According to DFT (PBEsol), rutile SnO2 (biaxially strained by -4.5% in the (001) plane) has a V/N of 11.6 Å^3/atom. Experimentally, unstrained SnO2 (P42/mnm) has a volume of 11.91 Å³/atom (diffraction).
At the DFT (PBE) level, B2 RuAl in Pm-3m shows a V/N of 13.6 Å^3/atom. When it is measured, the volume is 13.39 Å³/atom (diffraction).
At the PET-OMAD-S (machine-learned potential) level, InAlSb2 in P-4m2 shows a V/N of 31.7 Å^3/atom.
According to DFT (PBEsol), rhombohedral NbV2B6 in R-3m, No. 166 has a V/N of 8.2 Å^3/atom.